Sb₂Te₃ (R3̄m) by revPBE+D3 → bulk elastic modulus 30 GPa [measured: bulk modulus 44.8 GPa (single crystal)]
YSi₂TaO₈ (I4̄m2) by PBEsol → bulk elastic modulus 217 GPa
Sr₂HfPbO₆ (strontium hafnium lead oxide) (Fm3̄m) by MACE-MPA-0 (machine-learned potential) → bulk elastic modulus 144 GPa
Fe3In (Pm-3m) by PBE → bulk elastic modulus 148 GPa
Cs2AgInI6 (P4/mmm) by PET-OMAD-S (machine-learned potential) → bulk elastic modulus 20 GPa
Ta-Nb-Co compound TaNbCo₆ (P4/mmm) by MACE-MPA-0 (machine-learned potential) → bulk elastic modulus 238 GPa
Hg₆S₃Se₂Te (P3m1) by Stillinger-Weber (force field) → bulk elastic modulus 56 GPa
Ba2TiPbO6 (Amm2) by MACE-MPA-0 (machine-learned potential) → bulk elastic modulus 84 GPa
Zr₂SSe₃ (P3m1), in the Sn₂SSe₃ lattice by PBE+D3(BJ) → bulk elastic modulus 31 GPa
Li₂MnCo₃O₈ (lithium manganese cobalt oxide) (R3m) by PET-OMat-S (machine-learned potential) → bulk elastic modulus 114 GPa
Cu₂InAlO₄ (copper indium aluminum oxide) (P3̄m1) by SevenNet-l3i5 (machine-learned potential) → bulk elastic modulus 148 GPa
Ga₂InN₂As (Imm2) by PET-MAD-S 1.6 (machine-learned potential) → bulk elastic modulus 117 GPa
VTaGe4 (Pmc21) by PET-OMat-S (machine-learned potential) → bulk elastic modulus 137 GPa
Co₄Zr₄Sb₃P (P4̄3m) by PET-OMat-S (machine-learned potential) → bulk elastic modulus 127 GPa
TlSe-type TlS by LDA → bulk elastic modulus 37 GPa [measured: bulk modulus 29 GPa (TlSe type (TlS I), polycrystal, 298 K, high-pressure X-ray diffraction)]
InGaAlN₃ (indium gallium aluminum nitride) (P3m1) by PBEsol → bulk elastic modulus 169 GPa
CdBrI (P4̄m2) by PET-OMAD-S+D3(BJ) (machine-learned potential) → bulk elastic modulus 19 GPa
WMo₂N₃ (tungsten molybdenum nitride) (P6̄m2) by PET-OMat-S (machine-learned potential) → bulk elastic modulus 350 GPa
WMnB8 (P2/m) by PET-OMat-S (machine-learned potential) → bulk elastic modulus 238 GPa
cubic perovskite PbKCl₃ by MACE-MPA-0 (machine-learned potential) → bulk elastic modulus 21 GPa
ZrOS (P3m1) by vdW-DF → bulk elastic modulus 48 GPa
rocksalt VN by LDA → bulk elastic modulus 354 GPa [measured: VN (Fm-3m): bulk modulus 267.7 GPa (film, from elastic constants measured by line-focus acoustic microscopy)]
Ba-Mn-Pd compound BaMnPd₂ (P4/mmm) by SevenNet-l3i5 (machine-learned potential) → bulk elastic modulus 59 GPa
Eu2OTe (R-3m) by MACE-MPA-0 (machine-learned potential) → bulk elastic modulus 57 GPa
Al3GaSb2As2 (Pmm2) by PBEsol → bulk elastic modulus 61 GPa
B₄PAs₂Sb (R3m) by PET-MAD-S 1.6 (machine-learned potential) → bulk elastic modulus 134 GPa
Ca₃CdCu₂O₆ (calcium cadmium copper oxide) (P2/m) by SevenNet-0 (machine-learned potential) → bulk elastic modulus 106 GPa
LaAs (F-43m) by PBE → bulk elastic modulus 42 GPa [measured: LaAs (Fm-3m): bulk modulus 92 GPa]
PtCo₃Si₄ (platinum cobalt silicide) (Pm) by PET-OMat-S (machine-learned potential) → bulk elastic modulus 184 GPa
Ag-Bi compound Ag₃Bi (Pm3̄m) by r2SCAN → bulk elastic modulus 81 GPa
Hf₃Co₄Ni₂Si₆ (hafnium cobalt nickel silicide) (C2/m) by PET-OMat-S (machine-learned potential) → bulk elastic modulus 180 GPa
Cd2SSe (R3m) by PET-OMAD-S (machine-learned potential) → bulk elastic modulus 55 GPa